Within DFT (PBEsol), Ba₈P₄SO in #12 is found to have a cell volume per atom of 33.3 Å3/atom.
Experimentally, Cu2O (Pn-3m) at ambient pressure has a volume of 12.96 Å³/atom (diffraction). cuprous oxide in #224 (at 4 GPa) was studied in PET-OMAD-S (machine-learned potential), where its cell volume per atom equals 12.2 Å3/atom.
Measurements on unstrained Na3InP2 (P21/c) find a volume of 22.15 Å³/atom (diffraction). Within WC, Na₃InP₂ in #72 (-2% biaxial strain in the (001) plane) is found to have a cell volume per atom of 24.0 Å3/atom.
Within r2SCAN+rVV10, Cs₂PbBr₄ in #12 is found to have a cell volume per atom of 38.8 Å3/atom.
Co5As in Cmmm was studied in DFT (r2SCAN) (remark: doubtful: it relaxed to a cell whose proportions differ from the given one's by over 8%), where its cell volume per atom equals 11.5 Å3/atom.
Within MS0, V2Pt3Zn in P4/mmm (+1.5% uniaxial strain along [001]) is found to have a cell volume per atom of 13.9 Å3/atom.
Within hybrid DFT (HSE06), Rh₃CuAl₄ in #123 is found to have a cell volume per atom of 13.1 Å3/atom.
Within SevenNet-0 (machine-learned potential), ordered Ta₀.₅Nb₀.₅Mo in #12 is found to have a cell volume per atom of 17.0 Å3/atom.
BaSrHgAs₂ in #36 was studied in MS-B86bl, where its cell volume per atom equals 31.1 Å3/atom.
Within hybrid DFT (HSE06), Ba2MgH6 in P-3m1 is found to have a cell volume per atom of 14.0 Å3/atom.
CaScCu₂Pb₂ in #164 (+1.5% biaxial strain in the (0001) plane) was studied in DFT (r2SCAN), where its cell volume per atom equals 22.3 Å3/atom.
Ga₇P₅Sb₂ in #160 was studied in r2SCAN+D4, where its cell volume per atom equals 22.3 Å3/atom.
ScNb₂B₆ in #191 was studied in DFT (r2SCAN), where its cell volume per atom equals 9.4 Å3/atom.
Within DFT (r2SCAN), Ba2SrLa3Ca6 in I4mm (+1.5% biaxial strain in the (110) plane) is found to have a cell volume per atom of 46.7 Å3/atom.
Experiment gives GeO2 (P42/mnm) a volume of 9.22 Å³/atom (diffraction). Within WC, pyrite-type germanium dioxide is found to have a cell volume per atom of 8.9 Å3/atom.
Within hybrid DFT (HSE06), Pd₃In in #166 is found to have a cell volume per atom of 16.0 Å3/atom.
ordered Al₀.₅Ga₀.₅NbO₄ in #8 was studied in DFT (PBEsol), where its cell volume per atom equals 12.1 Å3/atom.
V₆Mn₄CoPd in #139 was studied in DFT (r2SCAN) (remark: doubtful), where its cell volume per atom equals 13.5 Å3/atom.
PtCoCuAl₂ in #8 was studied in EAM (force field), where its cell volume per atom equals 14.7 Å3/atom.
Within DFT (r2SCAN), NaSnS₂ in #166 is found to have a cell volume per atom of 22.0 Å3/atom.
Within rSCAN, GaAlNP in #156 (-2.25% uniaxial strain along [11-20]) is found to have a cell volume per atom of 15.0 Å3/atom.
SrRu₂S₄O₂ in #5 (-1% biaxial strain in the (001) plane) was studied in DFT (PBEsol), where its cell volume per atom equals 18.1 Å3/atom.
Within vdW-DF-cx, GeSiC in Imm2 is found to have a cell volume per atom of 14.5 Å3/atom.
Within HISS, Ti₄ZnInO₂ in #187 (+1.2% biaxial strain in the (10-10) plane) is found to have a cell volume per atom of 13.5 Å3/atom.